Computed values

When Hg2SO4 (P2/c) is measured, the formation enthalpy is -741.99 kJ/mol (298 K). When Hg2SO4 (P2/c) is calculated with vdW-DF3-opt2, the ΔHf is -1.01 eV/atom.
When Mn3 S12 Sb4 Sm2 (C2/m) is calculated with r2SCAN+rVV10, corrected for spin-orbit coupling, the ΔHf is -1.04 eV/atom.
We ran r²SCAN on Ag2 O2 Pd1 (Immm) and found that its ΔHf is -0.32 eV/atom.
When NbS2Cl2 (C2/m) is calculated with vdW-DF2, the ΔHf is -1.18 eV/atom.
Measurements on CaTiO3 (perovskite, Pnma) find a formation enthalpy of -1661 kJ/mol, or -3.4423 eV/atom (298.15 K). We ran PBE+D3 on cubic CaTiO3 (Pm-3m) and found that its ΔHf is -3.16 eV/atom.
Experimentally, Co2FeGa (Fm-3m) has a formation enthalpy of -103 kJ/mol (give or take 0.027, at 298 K, by direct synthesis calorimetry). When Heusler Co2FeGa is calculated with PBE, the ΔHf is -0.22 eV/atom.
We ran r2SCAN+rVV10 on Nb3Au (Pm-3n) and found that its ΔHf is -0.13 eV/atom.
When CuCd(SeO3)2 (P21/c) is calculated with HSEsol, the ΔHf is -0.94 eV/atom.
Experiment gives Pb3 Zr5 (P63/mcm) a formation enthalpy of -404 kJ/mol, or -0.524 eV per atom (give or take 0.032, by direct synthesis calorimetry). We ran r2SCAN-L on Pb3 Zr5 (P6_3/mcm) and found that its ΔHf is -0.27 eV/atom.
When Ba3 Cs2 O14 P4 (P2_12_12_1) is calculated with vdW-DF-cx, the ΔHf is -2.72 eV/atom.
In experiments on Mg2Pb (Fm-3m), the formation enthalpy is -52.72 kJ/mol, or -0.1821 eV/atom. We ran PET-OMat (a learned potential that was trained on PBE), at its own relaxed structure and not DFT's on antifluorite Mg2Pb and found that its ΔHf is -0.04 eV/atom.
Experiment gives Cr3Ga (Pm-3n) a formation enthalpy of -47.1 kJ/mol (give or take 0.019, by high-temperature direct synthesis calorimetry). We ran r2SCAN+rVV10 on A15 Cr3Ga and found that its ΔHf is 0.00 eV/atom.
We ran r2SCAN+rVV10 on Eu1 Li1 P1 Se4 (Ama2) and found that its ΔHf is -1.05 eV/atom.
Measurements on LaH2 (Fm-3m) find a formation enthalpy of -48.3 kcal/mol (298 K). When fluorite-type LaH2 (Fm-3m) is calculated with HSEsol, the ΔHf is -0.78 eV/atom.
Experiment gives Sc5 Si3 (P63/mcm) a formation enthalpy of -719.1 kJ/mol, or -0.9316 eV/atom (solute-solvent drop calorimetry at 1473 K). We ran AM05 on Sc5 Si3 (P6_3/mcm) and found that its ΔHf is -0.81 eV/atom.
We ran MS2 on As1 Na1 S2 (P2_1/c) and found that its ΔHf is -0.69 eV/atom.
Experiment gives Rh2 S3 (Pbcn) a formation enthalpy of -260 kJ/mol (298 K, thermochemical tables). We ran r2SCAN0 on Rh2 S3 (Pbcn) and found that its ΔHf is -0.84 eV/atom.
We ran PBE+D3 on Au3 Tm1 (Pmmn) and found that its ΔHf is -0.74 eV/atom.
In experiments on FeF2 (P42/mnm), the formation enthalpy is -168.7 kcal/mol (298 K). When rutile FeF2 is calculated with r2SCAN+D4, the ΔHf is -2.40 eV/atom.
In experiments on ScAl3 (Pm-3m), the formation enthalpy is -174 kJ/mol (L12 ordered cubic, 300 K). When L12 ScAl3 is calculated with r2SCAN0, the ΔHf is -0.50 eV/atom.
Experimentally, ZnSnAs2 (I-42d) has a formation enthalpy of -58.6 kJ/mol. When chalcopyrite ZnSnAs2 is calculated with revPBE, the ΔHf is -0.17 eV/atom.
In the lab, CoS2 (Pa-3) shows a formation enthalpy of -152.1 kJ/mol (cubic, 298 K). When pyrite CoS2 is calculated with vdW-DF-cx, the ΔHf is -0.51 eV/atom.
When LaCuOS (P4/nmm) is calculated with PBE, the ΔHf is -2.05 eV/atom.
We ran r2SCAN+rVV10 on Ba1 In2 La2 S7 (Pbam) and found that its ΔHf is -1.85 eV/atom.
We ran RPBE on Tm2CdS4 (Fd-3m) and found that its ΔHf is -1.65 eV/atom.
When B1 Li2 Pt3 (P4_332) is calculated with PBE, the ΔHf is -0.58 eV/atom.
Experimentally, NaBr (Fm-3m) has a formation enthalpy of -86 kcal/mol, or -1.86 eV/atom (298 K). We ran RPA on rock-salt NaBr (Fm-3m) (cell and ions relaxed in r2SCAN+rVV10) and found that its ΔHf is -1.88 eV/atom.
When CuAl2-type FeGe2 is calculated with B3LYP, the ΔHf is 0.26 eV/atom.
Experiment gives CrB (Cmcm) a formation enthalpy of -0.391 eV/atom (orthorhombic). We ran vdW-DF-cx on orthorhombic CrB and found that its ΔHf is -0.55 eV/atom.
Experiment gives Cu2Sb (P4/nmm) a formation enthalpy of -12.6 kJ/mol (298 K). We ran HSE06, corrected for spin-orbit coupling on cuprostibite (Cu2Sb) and found that its ΔHf is -0.04 eV/atom.
In experiments on Ni3 Sn4 (C2/m), the formation enthalpy is -168 kJ/mol. We ran HSE06+D3 on Ni3 Sn4 (C2/m) and found that its ΔHf is -0.39 eV/atom.
Measurements on F4 O1 W1 (C2/m) find a formation enthalpy of -1414.5 kJ/mol, or -2.4434 eV/atom (298 K). When F4 O1 W1 (P-1) is calculated with revPBE (remark: it relaxed far from the starting structure), the ΔHf is -2.55 eV/atom.